First-principles data

Task: estimate the LAK result for orthorhombic Au3Sn (space group Imm2).
Answer: density of states within about 0.4 eV of the Fermi level 0.319 states/eV per atom

Task: estimate the GGA-PBEsol result for rhombohedral AgInS2 (space group R3m).
Answer: volume 24.1 Å³ per atom
Measurements on AgInS2 (R-3m) find a volume of 19.76 Å³/atom (diffraction).

Q: What does GGA-PBEsol give for hexagonal Pb3NBi (space group P6_3/mmc)?
A: The volume is 25.2 Å³ per atom.

Q: What does LDA give for rhombohedral NbSeSH (space group R3m) (periodic 1/1 multilayer)?
A: The mean electron effective mass is 0.61 electron masses.

Q: What does GGA-PBEsol give for trigonal Fe6RuIr (space group P-3m1) (periodic 2/2 multilayer)?
A: The volume is 10.8 Å³ per atom.

Q: What does LDA give for hexagonal Nb2Ir2SiGe (space group P-6m2)?
A: The volume is 14.8 Å³ per atom.

Q: What does PET-MAD-S 1.6 (machine-learned potential) give for TaNbGaC (space group Pm) (1 + 1 superlattice)?
A: The formation energy is -0.61 eV per atom.

Q: What does HLE17 give for Zn2Cd2SeTe3 (space group R3m) (2 + 2 superlattice)?
A: The hole mass (harmonic mean over directions) is 0.359 m_e.